Calculated properties

Compound & Symmetry & System & experiment & Functional & Remark & Result \\
\hline
WMoC & Pca21, no. 29 & under uniaxial strain of +0.8% in the [001] direction & - & vdW-DF2 & - & electronic density of states near the Fermi level (within about 0.4 eV) 0.544 states/eV per atom \\
Al8SiCN4S2 & Amm2, no. 38 & under uniaxial strain of -3% in the [100] direction & - & DFT (PBEsol) & - & electronic density of states near the Fermi level (within about 0.4 eV) 0.142 states/eV per atom; strain energy 6.013 meV atom⁻¹; σ (uniaxial, tension positive) -3.634 GPa \\
MnCo2Ni9 & P4/mmm, no. 123 & at a pressure of 4 GPa & - & DFT (r2SCAN) & doubtful & electronic density of states near the Fermi level (within about 0.4 eV) 0.919 states/eV per atom \\
Cr2GaN & R3m & spins ferromagnetic & Cr2GaN (P63/mmc): ordered moment 1.56 μB (for Cr, 6 K, neutron powder diffraction) & vdW-DF-C09 & - & electronic density of states near the Fermi level (within about 0.4 eV) 1.040 states/eV per atom; DOS spin polarization near EF 5.96 %; maximum atom-resolved spin moment 0.200 μB \\
Hf2MoCo6Al3 & P4/mmm, no. 123 & +1.2% biaxial strain parallel to (001) & - & DFT (PBEsol) & - & electronic density of states near the Fermi level (within about 0.4 eV) 0.670 states/eV per atom; DOS spin polarization near EF 4.75 %; maximum atom-resolved spin moment 1.214 μB; strain energy 2.922 meV atom⁻¹; average in-plane stress (tensile positive) 3.094 GPa \\
Hf8NiCu3 & P4/mmm, no. 123 & - & - & DFT (LDA) & - & electronic density of states near the Fermi level (within about 0.4 eV) 0.621 states/eV per atom \\
AgBiTe2 & P4/mmm & - & - & DFT (LDA) & - & electronic density of states near the Fermi level (within about 0.4 eV) 0.460 states/eV per atom; E − E(R-3m) 114.5 meV atom⁻¹ \\
FePd5Sb & P4/mmm, no. 123 & under uniaxial strain of -2.25% in the [110] direction & - & HSEsol & - & electronic density of states near the Fermi level (within about 0.4 eV) 0.207 states/eV per atom; maximum atom-resolved spin moment 3.920 μB \\
Mn2Hf2CSi2 & I4/mmm & no spin & - & DFT (LDA) & - & electronic density of states near the Fermi level (within about 0.4 eV) 0.869 states/eV per atom \\
indium(III) antimonide & Pmna, no. 53 & - & - & optB86b-vdW & - & electronic density of states near the Fermi level (within about 0.4 eV) 0.528 states/eV per atom \\
Zr2WVS8 & Pmm2, no. 25 & - & - & rev-vdW-DF2 & - & electronic density of states near the Fermi level (within about 0.4 eV) 0.538 states/eV per atom; DOS spin polarization near EF 19.86 %; maximum atom-resolved spin moment 0.877 μB \\
Sr4Ni3PtIn4 & Pm, no. 6 & - & - & DFT (PBEsol) & - & electronic density of states near the Fermi level (within about 0.4 eV) 0.617 states/eV per atom \\